At the HSE06 level, tetragonal intermetallic RhCu4Zn5 (101) [No. 123] (5.8 Å film) shows a theoretical Eg of 0.0 eV. According to optB88-vdW, orthorhombic intermetallic WRu2Ni2 [No. 42] has a theoretical Eg of 0.0 eV. At the PBEsol+DMFT level, trigonal WCrCN (11-20) [No. 156] (4.2 Å film) shows a theoretical Eg of 0.0 eV. At the HISS level, monoclinic Hf2N2O [No. 11] shows a theoretical Eg of 2.9 eV. According to HISS, the (010) surface of monoclinic strontium tungsten oxide (SrWO4) [No. 13] (11.6 Å film) has a theoretical Eg of 6.2 eV. According to evGW0@PBEsol, the (10-10) surface of hexagonal strontium telluride (SrTe) [No. 194] (8.0 Å film) has a theoretical Eg of 4.1 eV. Experimentally, bulk SrTe (Fm-3m) has a smallest direct gap of 3.6 eV (optical spectroscopy). At the HSE12s level, a film with its surfaces parallel to the (100) planes of CdK2SiTe4 (about 13 Å thick (on the ordered crystal's own axes), with Se for the outermost Te) shows a theoretical Eg of 2.3 eV. At the r2SCAN level, triclinic barium iron carbide (Ba3FeC4) [No. 2] shows a theoretical Eg of 0.0 eV. At the HSEsol level, monoclinic cesium zinc iodide (CsZnI3) [No. 12] shows a theoretical Eg of 4.1 eV. At the HSE06 level, tetragonal intermetallic NbCo4Al5 (110) [No. 123] (4.0 Å film) shows a theoretical Eg of 0.0 eV. According to HISS+SOC, the (001) surface of monoclinic bismuth gallium oxide (Bi3GaO6) [No. 14] (12.2 Å film) has a theoretical Eg of 3.0 eV. According to revTPSS, monoclinic intermetallic NiRu2Cu2Al5 [No. 8] has a theoretical Eg of 0.0 eV. At the HSE06 level, the (001) surface of Ti3Ta2C4 [C2/m] (6.5 Å film) shows a theoretical Eg of 0.0 eV. According to r2SCAN, orthorhombic intermetallic Mo6Ag (100) [No. 69] (7.8 Å film) has a theoretical Eg of 0.0 eV. At the HSE12s level, monoclinic hafnium titanium chromium carbide (Hf2TiCrC4) [No. 12] shows a theoretical Eg of 0.0 eV. According to LDA, hexagonal intermetallic NbIrIn (10-10) [No. 189] (13.3 Å film) has a theoretical Eg of 0.0 eV. At the r2SCAN level, a film with its surfaces parallel to the (110) planes of intermetallic NiFe (about 10 Å thick ({110} on the underlying cubic axes), with Mo for the outermost Fe) (remark: doubtful) shows a theoretical Eg of 0.0 eV. According to PBEsol, orthorhombic intermetallic Rh5In6 (001) [No. 71] (20.3 Å film) has a theoretical Eg of 0.0 eV. According to PBEsol, hexagonal intermetallic ScZnIn [No. 186] has a theoretical Eg of 0.0 eV. According to HSE12, Cd3Zn3S4Se2 [C2] has a theoretical Eg of 2.6 eV. According to OFR2, orthorhombic intermetallic CaMg5Cu2 [No. 71] has a theoretical Eg of 0.0 eV. According to HSE06, cubic intermetallic FeCoAl2 [No. 225] has a theoretical Eg of 0.0 eV. According to PBEsol+DMFT, the (110) surface of cubic barium calcium ruthenium oxide (Ba2CaRuO6) [No. 225] (8.8 Å film) (remark: not the ground state) has a theoretical Eg of 0.0 eV. At the LDA level, the (11-20) surface of Ba2Rh2Zn [R-3m] (8.9 Å film) shows a theoretical Eg of 0.0 eV.